Within HSE06@PBE, the orthorhombic indium gallium aluminum arsenide InGaAlAs3(010) surface (space group No. 44) (t_film = 6.2 Å) is found to have a calculated E_g of 0.9 eV. Within r²SCAN, the hexagonal cadmium telluride(10-10) surface (t_film = 8.1 Å) is found to have a calculated E_g of 1.8 eV. When CdTe (wurtzite, P63mc) is measured, the band gap is 1.53 eV (nanostructure, micro-photoluminescence). A neutral Sr monovacancy in tetragonal ordered Ba0.5Sr0.5Si2 (space group No. 119) (supercell size: 30 atoms, reference: pure elements) was studied in GGA-PBEsol, where its defect formation energy equals 3.7 eV. Within GGA-PBEsol, the bcc radium(110) surface (t_film = 7.2 Å) is found to have an electron work function of 2.4 eV. A substitutional Nb impurity at the Ta site (4-fold site) in tetragonal pentatantalum trisilicide (doped with 5% niobium) was studied in LDA, where its lattice constant a equals 6.465 Å, its unit-cell parameter c equals 11.73 Å, its mean distance between the dopant and its 4 nearest neighbours equals 2.531 Å and its ΔV_atom/V_atom equals 0.046 %. Within LAK, a (100) film of Al2O3 (about 12 Å thick) is found to have a calculated lowest direct band-gap energy E_dir of 5.456 eV. Within r²SCAN, hexagonal tantalum lead selenide TaPbSe2 (space group No. 187) is found to have a lattice constant a of 3.467 Å and a unit-cell parameter c of 9.409 Å. As measured, it has a = 3.44, c = 9.35 Å (diffraction). Within MEAM (force field), the (110) surface of Ti (space group Fm-3m) (5.7 Å film) is found to have a surface energy of 2.6 J m-2. In the lab, Ti (phase not stated) shows a mean surface energy of 1.7 J/m² (high temperature, printed temperature unit doubtful). A neutral Nb monovacancy in orthorhombic ordered Ta0.5Nb0.5C (space group No. 51) (32-atom supercell) was studied in GGA-PBEsol, where its average outward relaxation of the first-neighbor shell around the defect equals 0.011 Å and its largest displacement magnitude among host-lattice atoms equals 0.084 Å. the C40 niobium disilicide(0001) surface (space group No. 180) (t_film = 6.6 Å) was studied in revPBE, where its electron work function equals 3.9 eV. As measured, NbSi2 (P6222) has a work function of 4.18 eV (298 K). orthorhombic Cs2SnBr2I4 (space group No. 44) was studied in HSE06@PBE, where its calculated E_g equals 1.2 eV. In the lab, Cs2SnBr2I4 (alloy, Fm-3m) shows an optical gap of 1.4 eV (film, UV-vis-NIR absorption edge). Within GGA-PBEsol, PbZrO3 (space group P4mm) is found to have a ⟨ε_∞⟩ of 6.140, a polarization-averaged long-wavelength refractive index of 2.478 and a Δn (n_e − n_o) of -0.075. Measurements on PbZrO3 (Pbam) find an electronic permittivity of 4.8 and a refractive index of 2.16 (at 589 nm, least principal value). trigonal SnSi2Ge3 (space group No. 156) was studied in GGA-PBEsol, where its average volume per atom equals 24 A^3/atom. Within revPBE+D3(BJ), tetragonal ordered AlP0.5Sb0.5 (space group No. 115) is found to have a calculated maximum gap around the Fermi energy of 0.689 eV and a calculated electronic gap between occupied and empty levels of 0.689 eV. Within GGA-PBEsol, Sn2Ge5Si (space group R3m) is found to have a lattice constant a of 4.122 Å and a unit-cell parameter c of 41.26 Å. Within EAM (force field), monoclinic intermetallic TiMo2 (space group No. 11) is found to have a wavenumber of the lowest-lying optical phonon at the Brillouin zone centre (negative if imaginary) of 108.2 cm⁻¹. TaNbV2O10 (space group Pm) was studied in r²SCAN, where its D_calc equals 4.175 g/cc, its mean NN distance equals 1.779 Å, its lattice constant a equals 5.126 Å, its cell length b equals 3.406 Å, its unit-cell parameter c equals 12.20 Å and its ∠(a, c) of the conventional cell equals 90.05 degrees. Within GGA-PBE, the tetragonal lithium manganese cobalt arsenide Li2MnCoAs2(001) surface (space group No. 115) (t_film = 18.7 Å) (remark: doubtful) is found to have an electron work function of 2.9 eV. Within GGA-PBE, a substitutional Te impurity at the Sb site (site 5 of 5) in triclinic Ga4Al4As3Sb5 (space group No. 1) (sublattice concentration 1/10) (remark: doubtful) is found to have a substitutional energy of 0.0 eV. Within HSE06@PBE, the monoclinic LiAsSe2(110) surface (space group No. 12) (t_film = 21.6 Å) (remark: doubtful: the cells may differ in a second way, such as a distortion that only some of them made, so their differences needn't come from the stated change) is found to have a calculated lowest direct band-gap energy E_dir of 0.665 eV. In the lab, bulk LiAsSe2 (Cc) shows an optical gap of 1.06 eV (at an unstated temperature). the rhombohedral GaAl4As4Sb(11-20) surface (space group No. 160) (t_film = 4.1 Å) was studied in PET-MAD-S 1.6 (machine-learned potential), where its surface energy equals 0.6 J m-2. Within LDA, SnGe6Si3 (space group Cm) is found to have a calculated maximum gap around the Fermi energy of 0.211 eV and a calculated electronic gap between occupied and empty levels of 0.211 eV. the tetragonal barium niobium manganese arsenide BaNbMnAs2(100) surface (space group No. 119) (t_film = 6.0 Å) was studied in GGA-PBEsol, where its mean NN distance equals 2.630 Å, its slab thickness between the outermost nuclei equals 4.294 Å and its minimum distance between any two atoms equals 2.404 Å. the hcp hafnium(0001) surface (space group No. 194) (t_film = 7.6 Å) was studied in GGA-PBEsol, where its DOS within ~0.2 eV of E_F equals 1.795 states/eV per atom. Within GGA-PBEsol, the trigonal ordered In0.5Al0.5P(11-20) surface (space group No. 156) (t_film = 14.0 Å) is found to have an ionization potential (IP) of 5.3 eV. Within MEAM (force field), the (100) surface of Co3Cu (space group I4/mmm) (5.2 Å film) is found to have a surface energy of 1.9 J m-2. Within GGA-PBEsol, cubic strontium chloride is found to have a lattice constant a of 6.916 Å, a D_calc of 3.182 g/cc, a mean NN distance of 2.995 Å and a mean nearest-neighbour (NN) distance of strontium for a coordination number of 8 of 2.995 Å. As measured, SrCl2 (Fm-3m) has a = 6.98 Å (C1 (fluorite or antifluorite type)) and a density of 3.052 g/cm³ (fluorite, 300 K, X-ray density). Within PET-OMat-S (machine-learned potential), hexagonal tantalum vanadium tungsten carbide TaV4WC6 (space group No. 174) is found to have a heat of formation of -0.2 eV atom⁻¹. Within r²SCAN, the tetragonal titanium niobium oxide TiNbO4(100) surface (space group No. 113) (t_film = 4.8 Å) (remark: doubtful: it includes the strain energy of another functional's geometry) is found to have a surface energy of 1.1 J m-2. Within r²SCAN, trigonal barium strontium niobium oxide BaSr2Nb3O9 (space group No. 164) is found to have a DOS within ~0.4 eV of E_F of 0.238 states/eV per atom. A substitutional Re impurity at the Mo site in a sheet of MoS2 (molybdenum disulphide) (doped with 25% rhenium) was studied in GGA-PBEsol, where its distance between the outermost atomic planes equals 3.141 Å, its mean distance between the dopant and its 6 nearest neighbours equals 2.383 Å and its areal strain based on area per atom equals -0.322 %. the monoclinic sodium silver oxide NaAgO2(100) surface (space group No. 12) (t_film = 5.6 Å) was studied in PBEsol+D3(BJ), where its conduction band minimum below the vacuum level equals 4.9 eV.